Calculated properties

Cu2ZnSiTe2Se2 (space group C2), (101) surface / r2SCAN / E_surf 0.40 J m-2
NiIrPd₆ (space group Fm3̄m, no. 225) / r2SCAN / average volume per atom 14.4 Å^3/atom
scheelite-type PbWO4 (space group I41/a) / r2SCAN / ε∞ (r2SCAN) 4.57; vs measured: electronic permittivity = 4.3 (single crystal, in the basal plane, 293 K, infrared reflectivity oscillator fit)
Zr₇Sn₁₅TaMoO₄₈ (space group P1, no. 1) / r2SCAN / ΔEf -2.37 eV atom⁻¹
Nb3Te2I4 (space group C2/m) / r2SCAN+D4 / average volume per atom 30.1 Å^3/atom
LiBaLaWO₆ (space group R3, no. 146) / r2SCAN / average volume per atom 13.0 Å^3/atom
lacunar spinel GaNb₄Se₈ / HSE06 / calculated band gap 0.35 eV; vs measured: band gap = 0.12 eV (cubic lacunar spinel (high-temperature phase), single crystal, four-probe dc resistivity)
Fe₂AlB₂ (space group Pbam, no. 55), elements: metals / r2SCAN / formation energy E_f of the most favorable swap defect between two different elements 2.27 eV
Na₃Pr₂YO₆ (space group Fddd, no. 70) / r2SCAN+rVV10 / ΔEf -2.95 eV atom⁻¹
BeIn₂S₄ (space group Pc, no. 7), Cd_In defect / the study of a defect (r2SCAN+rVV10, along one configuration coordinate) / width of the acceptor-related luminescence band at room temperature 0.42 eV / defect Huang-Rhys factor S 19.2
Pr₃Tm₂Ru₂ (space group C2/c, no. 15) / r2SCAN / mass density 8.36 g/cm^3 / energy above the convex hull of competing phases 45 meV atom⁻¹ / electronic density of states at the Fermi level N(EF) 0.58 per eV per atom
CaY₇Si₈Te₂₄ (space group R3, no. 146), (0001) facet / RPBE / CO adsorption energy using the revised PBE functional of Hammer, Hansen and Nørskov -0.01 eV
NaHf₄AlSb₂N₂ (space group P6₃/mmc, no. 194) / r2SCAN+rVV10 / ΔEf -0.98 eV atom⁻¹
TaMnAl (space group Cmcm, no. 63) / r2SCAN / modulus of rigidity (G) 114 GPa / modulus of elasticity in tension 271 GPa
Na₂PtAs₂ (space group Cmcm, no. 63) / r2SCAN+rVV10 / mass density 6.04 g/cm^3 / energy above the convex hull of competing phases 244 meV atom⁻¹ / cohesive energy (E_coh) 3.28 eV atom⁻¹ / electronic density of states at the Fermi level N(EF) 0.42 per eV per atom
Ti₃Fe₂Hg₂ (space group I4/mmm, no. 139) / r2SCAN / bulk modulus 106 GPa